DFT results

When Ti2N (P-31m, No. 162) is calculated with r²SCAN+D3(BJ), the energy of formation is -1.45 eV per atom. Experiment gives Ti2N (P42/mnm) a formation enthalpy of -1.373 eV/atom (handbook value quoted as experimental).
When Cd4Sn3GeAs8 (C2) is calculated with MS2 (remark: doubtful: it includes the strain energy of another functional's geometry), the energy of formation is -0.09 eV per atom.
When Cu10Ni5Co (Cmmm, No. 65) is calculated with DFT (r2SCAN), the energy of formation is 0.07 eV per atom.
When Zn2AgZr (Fm-3m, No. 225) is calculated with DFT (PBEsol), the energy of formation is -0.21 eV per atom.
When SnAlAgSe4 (Imma, No. 74) is calculated with vdW-DF-cx (remark: doubtful: it includes the strain energy of another functional's geometry), the energy of formation is -0.47 eV per atom.
We ran DFT-LDA on Ba2MgO3 (C2/c) (remark: doubtful: it includes the strain energy of another functional's geometry) and found that its energy of formation is -3.00 eV per atom.
When Sr3SiO5 (P4/ncc, No. 130) is calculated with DFT-LDA (remark: doubtful: it includes the strain energy of another functional's geometry), the energy of formation is -3.44 eV per atom.
We ran MACE-MPA-0 (machine-learned potential) on NiHfY (P4/nmm, No. 129) and found that its energy of formation is -0.33 eV per atom.
We ran DFT (r2SCAN) on AlPt2Mn (P4/mmm, No. 123) (remark: not the ground state) and found that its energy of formation is -0.92 eV per atom.
We ran DFT-LDA on CoNbGe2 (P4/nmm) (remark: doubtful: it includes the strain energy of another functional's geometry) and found that its energy of formation is -0.40 eV per atom.
We ran PET-OMAD-S (machine-learned potential) on PtIr3Nb4Ca2 (Amm2, No. 38) and found that its energy of formation is -0.37 eV per atom.
When Cu6NiPt (C2/m, No. 12) is calculated with WC (remark: doubtful: it includes the strain energy of another functional's geometry), the energy of formation is -0.03 eV per atom.
We ran PET-OMat-S (machine-learned potential) on Ba3SrBi2S (Immm) and found that its energy of formation is -1.19 eV per atom.
When a sheet of TaHf2Se4Te2 (C2/m, No. 12) (1L) is calculated with DFT-LDA (remark: doubtful: it includes the strain energy of another functional's geometry), the energy of formation is -0.88 eV per atom.
We ran GAM on VTiO4 (I41md, No. 109) (remark: doubtful: it includes the strain energy of another functional's geometry) and found that its energy of formation is -2.22 eV per atom.
We ran DFT (r2SCAN) on Sn2Au2Ba (P4/nmm, No. 129) and found that its energy of formation is -0.65 eV per atom.